First-principles data

Compound	Space group	System	Method	Remark	Result	expt.
Au12AgZn3	P4/mmm	neutral antisite Zn on the Au sublattice (site 5 of 5), 32-atom cell	DFT (PBEsol)	-	DOS within ~0.4 eV of E_F 0.302 states/eV per atom	-
Ag2In2Sn	P4/mbm	-	DFT (PBEsol)	doubtful	DOS within ~0.2 eV of E_F 0.455 states/eV per atom	-
(101) Sc3Cu2Al surface	P4/mmm	12.3 Å film	r2SCAN meta-GGA	-	avg. NN distance r_NN 2.721 Å; film thickness (nucleus to nucleus) 10.99 Å; closest atom–atom distance 2.596 Å	-
rock-salt ScS	Fm-3m	Li substituting for Sc, 25% Li	DFT-LDA	-	DOS within ~0.4 eV of E_F 0.269 states/eV per atom	-
CuFeI4	C2	neutral I vacancy defect (site 2 of 2), 36-atom cell	BEEF-vdW	doubtful: the moment doesn't fit the electron count, so bands are partly filled on this k-mesh	net spin magnetisation per cell 0.727 μB; largest atomic spin magnetic moment 3.400 μB	-
Ca2CuO3	Immm	P substituting for O (next to 2 Cu), 1 in 15	HSE06 hybrid DFT	-	substitution energy 5.22 eV	-
MgRhZn	I4mm	Ag on the Mg site, 1 in 9	PET-MAD-S 1.6 (machine-learned potential)	-	substitution energy 0.81 eV	-
(110) Rb3CoH6 surface	Fm-3m	8.9 Å film	HISS+SOC	-	calculated band gap 3.51 eV	-
SrCaZnPAs	Cmc21	Cd on the Zn site, 1 in 6	optB88-vdW	doubtful: it includes the strain energy of another functional's geometry	substitution energy 0.32 eV	-
Ca2MgTeS2	Immm	-	DFT (PBEsol)	-	longitudinal acoustic velocity (polycrystalline average) 5.352 km s⁻¹; transverse wave speed c_T in a polycrystalline solid 3.094 km s⁻¹; Debye temperature from elastic wave velocities 357.2 K	-
Ca3LaPt8	P1	neutral Ca vacancy defect (next to 3 Ca, 1 La and 12 Pt), 36-atom cell	TASK	-	DOS within ~0.4 eV of E_F 0.502 states/eV per atom	-
Ca2AlBiO6	P21/c	-	MACE-MPA-0+D3(BJ) (machine-learned potential)	-	G_H 74.73 GPa; E_VRH 192.3 GPa; Poisson's ratio ν_H in the Hill approximation 0.287; longitudinal acoustic velocity (polycrystalline average) 6.608 km s⁻¹; transverse wave speed c_T in a polycrystalline solid 3.614 km s⁻¹; Debye temperature from elastic wave velocities 524.6 K	-
In2Al4N5As	P3m1	Zn on the In site (site 1 of 2), 1 in 6	HSE06 hybrid DFT	-	calculated highest occupied to lowest unoccupied eigenvalue gap 0.000 eV	-
Nb2CuAl3	R-3m	Pb on the Al site, 1 in 12	HSE06 hybrid DFT	doubtful: it includes the strain energy of another functional's geometry	substitution energy 2.60 eV	-
(010) ordered Si0.5Ge0.25Sn0.25 surface	Fmm2	14.5 Å film, hydrogen-capped	HISS	-	valence band maximum below the vacuum level 4.74 eV	-
Ga2Se2Te	I41md	-	r2SCAN meta-GGA	-	a 7.340 Å; unit-cell parameter c 10.82 Å	a = 7.261, c = 10.72 Å (diffraction)